When orthorhombic MgSiAs<sub>2</sub>O<sub>8</sub> (Amm2, #38) is calculated with TPSS (remark: doubtful), the hole conductivity effective mass (directional harmonic mean) is 2.921 mₑ.

When orthorhombic HfGa<sub>2</sub>SrO<sub>6</sub> (Imm2, #44) is calculated with DFT (r2SCAN), the electron band mass is 0.50 mₑ.

When bcc In is calculated with WC, the cell volume per atom is 26 Å³/atom. Measurements on In (I4/mmm) find a volume of 25.49 Å³/atom (diffraction).

When orthorhombic Si<sub>5</sub>C<sub>4</sub>Ge (Imm2, #44) is calculated with WC (remark: doubtful: it includes the strain energy of another functional's geometry), the E<sub>f</sub> is 0.0 eV per atom.

When Hf2SnSiO8 (I-4m2) (+1.5% biaxial strain in the (100) plane) is calculated with DFT-PBEsol, the strain energy is 5.967 meV atom⁻¹ and the mean biaxial stress (tension positive) is 5.083 GPa.

We ran DFT-PBE on hexagonal InNbScC (P6<sub>3</sub>mc, #186) and found that its E<sub>f</sub> is -0.6 eV per atom.

We ran DFT-PBE on rhombohedral PbHgRh<sub>2</sub>Li<sub>4</sub> (R3m, #160) and found that its DOS within ~0.2 eV of E<sub>F</sub> is 0.355 states/eV per atom.

We ran WC on Zr2TiVSi4 (Pmmm) (at 5 GPa) and found that its DOS within ~0.2 eV of E<sub>F</sub> is 0.525 states/eV per atom.

We ran HSEsol on Ni-diopside (NiCaSi<sub>2</sub>O<sub>6</sub>) and found that its calculated band gap E<sub>g</sub> is 5.5 eV.

We ran DFT-PBE on quartz (SiO<sub>2</sub>) (P3<sub>2</sub>21, #154) (+1% biaxial strain in the (0001) plane) (remark: doubtful: the differences between the cells may be largely numerical noise or rounding) and found that its electron band mass is 0.54 mₑ. Experiment gives SiO2 (amorphous) an electron mass of 0.5 m_e (film, tunnelling effective mass, thermally grown thin oxide, Fowler-Nordheim tunnelling).

When cubic perovskite PbRbI<sub>3</sub> is calculated with DFT (LDA), the calculated minimum direct energy gap is 1.296 eV.

We ran DFT-PBE on In2Ga2Sb3P (R3m) (+2% biaxial strain in the (0001) plane, other dimensions held) and found that its mean distance to the closest neighbouring atom is 2.692 angstrom, its shortest center-to-vertex distance in the P coordination polyhedron is 2.590 angstrom and its maximum first-shell P–neighbour separation r<sub>max</sub> is 2.682 angstrom.

We ran r²SCAN+D3(BJ) on In4Se3S (P-3m1) (P-3m1 order with 0% unlike pairs) and found that its calculated density is 5.242 g/cm^3, its mean distance to the closest neighbouring atom is 2.614 angstrom, its cell length a is 3.985 angstrom and its lattice constant c is 33.55 angstrom.

When ScInO3 (Cc) (on the lattice of ScBiO3) is calculated with DFT (LDA), the electron band mass is 0.35 mₑ.

We ran DFT (LDA) on orthorhombic PbRbI<sub>2</sub>Br (Pmmm, #47) (at 8 GPa) and found that its cell volume per atom is 32 Å³/atom.

When Ti3Ta3C4Si2 (P3m1) (-1.6% biaxial strain in the (0001) plane) is calculated with DFT-PBE, the perpendicular strain ε<sub>⊥</sub> along the (0001) normal is 1.618 %.